Simulation summary

PBEsol run on HfTiGe2 (010) surface (space group #38), film thickness 5.7 Å finished: electronic density of states near the Fermi level (within about 0.2 eV) = 0.874 states/eV per atom
PBEsol run on cubic columbium carbide (001) surface, film thickness 8.9 Å finished: electronic density of states near the Fermi level (within about 0.2 eV) = 0.400 states/eV per atom
PBE run on LiCoO2 (space group P4/mmm), (110) surface, 6.3 Å film finished: electronic density of states near the Fermi level (within about 0.2 eV) = 0.526 states/eV per atom, spin polarisation of the electronic states near the Fermi level = -47.78 %, largest atomic spin magnetic moment = 2.251 μ_B
PBEsol run on RuNiGe4 (11-20) surface (space group #166), film thickness 8.1 Å finished: electronic density of states near the Fermi level (within about 0.2 eV) = 0.540 states/eV per atom
PW91 run on LaRu2P2 (space group I4/mmm), (101) surface, 3.8 Å film finished: electronic density of states near the Fermi level (within about 0.2 eV) = 1.028 states/eV per atom
r2SCAN run on 211 MAX phase Nb2AlC finished: electronic density of states near the Fermi level (within about 0.2 eV) = 0.379 states/eV per atom
PBE run on GeSe2 (germanium(IV) selenide) (space group #164), nanosheet, 2 ML finished: electronic density of states near the Fermi level (within about 0.2 eV) = 0.263 states/eV per atom
PBEsol run on fluorite-type LaH2 (space group Fm-3m), (110) surface, 4.0 Å film finished: electronic density of states near the Fermi level (within about 0.2 eV) = 0.435 states/eV per atom
PBE run on TiCrSb2 (11-20) surface (space group #164), film thickness 6.1 Å finished: electronic density of states near the Fermi level (within about 0.2 eV) = 0.611 states/eV per atom, spin polarisation of the electronic states near the Fermi level = 12.28 %, largest atomic spin magnetic moment = 3.797 μ_B
r2SCAN+rVV10 run on Ca2N (calcium subnitride) (space group #166) finished: electronic density of states near the Fermi level (within about 0.2 eV) = 0.268 states/eV per atom, avg. Fermi velocity vF = 5.112 10⁵ m/s
PBE run on C49-titanium disilicide (001) surface, film thickness 3.6 Å finished: electronic density of states near the Fermi level (within about 0.2 eV) = 0.753 states/eV per atom
vdW-DF-cx run on Ta3MoCo2 (110) surface (space group #42), film thickness 8.5 Å finished: electronic density of states near the Fermi level (within about 0.2 eV) = 1.054 states/eV per atom
PBEsol run on AuCuAl4 (space group #97) finished: electronic density of states near the Fermi level (within about 0.2 eV) = 0.361 states/eV per atom
PBEsol run on CoPt (space group P2/m) finished: electronic density of states near the Fermi level (within about 0.2 eV) = 1.064 states/eV per atom, spin polarisation of the electronic states near the Fermi level = -57.09 %, largest atomic spin magnetic moment = 1.830 μ_B [expt.: CoPt (P4/mmm): ordered moment = 1.7 μB (powder, for Co, neutron diffraction)]
LDA run on SrScSi4 (space group #119) finished: electronic density of states near the Fermi level (within about 0.2 eV) = 0.378 states/eV per atom
r2SCAN run on Cu2Sb-type MnAlGe (space group P4/nmm) finished: electronic density of states near the Fermi level (within about 0.2 eV) = 0.342 states/eV per atom, spin polarisation of the electronic states near the Fermi level = 40.05 %, largest atomic spin magnetic moment = 2.389 μ_B [expt.: ordered moment = 1.4 μB (powder, for Mn, neutron diffraction)]